{"formula": "1T-vanadium(IV) telluride", "sg": "No. 164", "case": "(0001)-plane biaxial strain: +3%", "xc": "MS0", "density of states within about 0.2 eV of the Fermi level [states/eV per atom]": 0.562, "mean Fermi velocity [10⁵ m/s]": 3.337, "spin polarisation near the Fermi level [%]": 61.64, "largest spin moment on one atom [μB]": 1.589}
{"formula": "Ni3IrY2", "sg": "No. 166", "xc": "PBEsol+DMFT", "largest lasting moment of a d shell in the paramagnet [μB]": 0.098, "largest instantaneous moment of a d shell [μB]": 1.034, "mass enhancement of the quasiparticles": 1.327}
{"formula": "PrSeCl", "sg": "No. 129", "xc": "r2SCAN", "elastic Debye temperature [K]": 234.5}
{"formula": "Pt3RhLa2Si4", "sg": "No. 115", "xc": "r2SCAN", "volume [Å³ per atom]": 18.0}
{"formula": "AlIn2N2As", "sg": "No. 156", "xc": "PET-OMat-S (machine-learned potential)", "energy of formation [eV per atom]": -0.17}
{"formula": "ruthenium tetraoxide", "sg": "No. 15", "case": "(001)-plane biaxial strain: +2%", "xc": "LDA", "hole mass (harmonic mean over directions) [m_e]": 1.995, "energy relative to the unstrained cell [meV/atom]": 1.533, "mean in-plane stress, positive in tension [GPa]": 0.852}
{"formula": "MoW2Se3Te3", "sg": "P3m1", "case": "at 2 GPa", "xc": "HSE06", "density of states within about 0.2 eV of the Fermi level [states/eV per atom]": 0.221}
{"formula": "Zn4Cd2Se3S3", "sg": "No. 1", "xc": "Stillinger-Weber (force field)", "bulk modulus [GPa]": 74}
{"formula": "Pd3Fe2Mn2", "sg": "No. 44", "case": "shear strain of +6.75% between the [100] and [010] directions", "xc": "PBEsol", "remark": "doubtful", "net moment [μB per atom]": 0.14}
{"formula": "WV2S4Se2", "sg": "P-6m2", "xc": "r2SCAN+D3(BJ)", "density [g/cm³]": 5.557, "mean distance to the nearest neighbour [Å]": 2.416, "lattice constant a [Å]": 3.217, "lattice constant c [Å]": 19.07, "mean distance from the V site to its 6 nearest neighbours [Å]": 2.367}
{"formula": "Ag2RhSrF8", "sg": "No. 119", "case": "under 8 GPa pressure", "xc": "PBEsol", "net moment [μB per atom]": 0.08}
{"formula": "Nb3TiSi2Sn2", "sg": "No. 156", "xc": "HSE06", "density of states within about 0.4 eV of the Fermi level [states/eV per atom]": 0.406}
{"formula": "Cd2Pd4Mg3", "sg": "No. 164", "case": "same cell size and shape as Mg3Pd4In2", "xc": "PBEsol", "density of states within about 0.2 eV of the Fermi level [states/eV per atom]": 0.350, "elastic constant C11 [GPa]": 169.2, "elastic constant C12 [GPa]": 80.20, "elastic constant C13 [GPa]": 55.06, "elastic constant C33 [GPa]": 149.7, "elastic constant C44 [GPa]": 19.92}
{"formula": "C18H12N4", "sg": "No. 2", "case": "(001)-plane biaxial strain: -1.5%", "xc": "vdW-DF2", "remark": "doubtful", "hole mass (harmonic mean over directions) [m_e]": 0.869}
{"formula": "BiAuPd5", "sg": "No. 123", "xc": "PBEsol", "bulk modulus [GPa]": 154}
{"formula": "AlGa4BN6", "sg": "No. 146", "xc": "r2SCAN+rVV10", "calculated smallest direct gap [eV]": 3.163}
{"formula": "BiBaSe2F", "sg": "No. 129", "case": "+1% strain applied along the [110] axis", "xc": "GW (G₀W₀@r2SCAN)", "calculated band gap [eV]": 1.13}
{"formula": "SbSO", "sg": "No. 139", "case": "under 4 GPa pressure", "xc": "SevenNet-0 (machine-learned potential)", "volume [Å³ per atom]": 16.8}
{"formula": "In2Au3Pd2Ni2", "sg": "No. 1", "case": "atomic ordering with P1 symmetry", "xc": "HSEsol+SOC", "remark": "doubtful: it includes the strain energy of another functional's geometry", "energy relative to the Cm order [meV/atom]": -14.26}
{"formula": "Zr2Cu4Te5S", "sg": "No. 8", "case": "(001)-plane biaxial strain: +4.5%", "xc": "PET-OMAD-S (machine-learned potential)", "volume [Å³ per atom]": 24.7}
{"formula": "GaIn3As2Sb2", "sg": "No. 38", "case": "(010)-plane biaxial strain: -2%", "xc": "N12", "volume [Å³ per atom]": 29.1}
{"formula": "CoMgK2H6", "sg": "No. 164", "xc": "MACE-MPA-0 (machine-learned potential)", "lowest optical phonon at the zone centre (negative if imaginary) [cm⁻¹]": 90.35}
{"formula": "indium sesquitelluride", "sg": "No. 36", "case": "(001)-plane biaxial strain: +0.5%", "xc": "HSE06+D3", "calculated band gap [eV]": 0.80, "experiment": "unstrained In2Te3 (F-43m): band gap = 1.0 eV (298 K)"}
{"formula": "C3H6N8", "sg": "No. 2", "case": "under 1 GPa pressure", "xc": "HSE06+D3(BJ)", "mean electron mass [electron masses]": 3.95}
{"formula": "rhombohedral S", "sg": "R-3", "xc": "PET-OMAD-S+D3(BJ) (machine-learned potential)", "volume [Å³ per atom]": 20.0, "experiment": "volume = 23.56 Å³/atom (183 K, diffraction)"}
{"formula": "Al2CuMo", "sg": "No. 123", "case": "(100)-plane biaxial strain: -2.4%", "xc": "PBEsol", "volume [Å³ per atom]": 13.5}
{"formula": "Co5Cu", "sg": "No. 65", "xc": "PBEsol+DMFT", "largest lasting moment of a d shell in the paramagnet [μB]": 1.259, "largest instantaneous moment of a d shell [μB]": 1.734, "mass enhancement of the quasiparticles": 3.039}
{"formula": "SrAs2Se3S", "sg": "P1", "case": "P1 order with 54% unlike pairs", "xc": "r2SCAN", "lattice constant a [Å]": 5.768, "lattice constant b [Å]": 6.134, "lattice constant c [Å]": 6.271, "density [g/cm³]": 4.154, "mean distance to the nearest neighbour [Å]": 2.418}
{"formula": "NiCuZr4", "sg": "No. 97", "xc": "r2SCAN", "elastic constant C33 [GPa]": 138.5, "elastic constant C44 [GPa]": 21.83, "Poisson's ratio (Hill average)": 0.435, "longitudinal speed of sound in a polycrystal [km/s]": 4.386, "transverse speed of sound in a polycrystal [km/s]": 1.486, "elastic Debye temperature [K]": 189.8}
{"formula": "C3H5AuIN", "sg": "No. 11", "xc": "rVV10", "volume [Å³ per atom]": 14.5}
{"formula": "GaInAl2Se2S2", "sg": "No. 8", "case": "Cm ordered phase, 67% dissimilar pairs", "xc": "r2SCAN+D3(BJ)", "energy relative to the Cm order with 0% unlike pairs [meV/atom]": -7.877}
{"formula": "SnLu2Se", "sg": "No. 166", "xc": "PET-OMat-S (machine-learned potential)", "bulk modulus [GPa]": 63}